DFT results

nickel germanide (NiGe) [#129] ((110) biaxial strain, ε = -3%) was studied in DFT-PBEsol, where its volume equals 12.3 Å³/atom. Experimentally, unstrained NiGe (Pnma) has a volume of 13.40 Å³/atom (diffraction).
Sr$_{2}$Fe$_{2}$OS$_{2}$H$_{2}$ [#139] (lattice parameters set to Sr$_{2}$Fe$_{2}$OS$_{2}$F$_{2}$ values) was studied in TM, where its density of states within about 0.2 eV of the Fermi level equals 0.394 states/eV per atom, its spin polarisation near the Fermi level equals -24.60 % and its largest spin moment on one atom equals 3.367 μB.
Within DFT (LDA), B1 barium oxide (at 4 gigapascals) is found to have a volume of 19.2 Å³/atom.
ZnNi2Sb [Fm-3m] was studied in PBEsol+DMFT, where its largest lasting moment of a d shell in the paramagnet equals 0.026 μB, its largest instantaneous moment of a d shell equals 0.890 μB and its mass enhancement of the quasiparticles equals 1.190.
Within PET-OMat-S (machine-learned potential), In$_{3}$Al$_{2}$Sb$_{3}$As$_{2}$ [#160] (at 1.5 gigapascals) (remark: without LO-TO splitting) is found to have a highest zone-center phonon of 347 cm-1.
Ga$_{3}$AlP$_{2}$As$_{2}$ [#42] was studied in DFT (r2SCAN), where its volume equals 21.5 Å³/atom.
Within r2SCAN+rVV10, ZrGe2S5Te [Cm] is found to have a hole mass (harmonic mean over directions) of 1.141 m_e, a highest zone-centre vibration of the computed cell of 372.2 cm⁻¹ and an energy of mixing from Ge3S5Te and Zr3S5Te in the P31m structure of 51.65 meV/atom.
Within rVV10, Hf$_{2}$NbSe$_{2}$Te$_{4}$ [#156] (+1% uniaxial deformation along [11$\bar{2}$0]) is found to have a density of states within about 0.2 eV of the Fermi level of 0.430 states/eV per atom, an energy relative to the unstrained cell of 0.647 meV/atom and a uniaxial stress, positive in tension of 0.706 GPa.